Calculated properties

| Formula | Symmetry | Method | Remark | Result | measured |
|---|---|---|---|---|---|
| MnCsBr3 | P63/mmc | AM05 | - | unit-cell edge length a 7.743 angstrom; c-axis length 6.422 angstrom | a = 7.618, c = 6.519 Å (powder X-ray diffraction) |
| rock-salt TiN | Fm-3m | vdW-DF2 | the same as its TO mode, since it is a metal in this method | zone-centre longitudinal optic mode frequency 459 cm^-1 | - |
| Bi6Cu3S10I | Pnma | vdW-DF3-opt2 | - | formation energy from the elements -0.4 eV per atom | - |
| α-MnAs | P63/mmc | revTPSS | - | unit-cell edge length a 3.608 angstrom; c-axis length 5.465 angstrom | a = 3.716, c = 5.704 Å (hexagonal) |
| GaTlTe2 | I4/mcm | r2SCAN0 | - | formation energy from the elements -0.5 eV per atom | - |
| Sn4As3 | R-3m | HSEsol | the same as without the splitting, since it is a metal in HSEsol | ω_max(Γ) with LO-TO splitting 177 cm^-1 | - |
| C14 Os2La | - | HSE06+D3 | - | volume per atom 18 Å³ per atom | Os2La (Fd-3m): volume 19.29 Å³/atom (diffraction) |
| 2H-MoSe2 | - | optB88-vdW | - | formation energy from the elements -0.7 eV per atom | formation enthalpy -234.4 kJ/mol (298 K, fluorine combustion calorimetry) |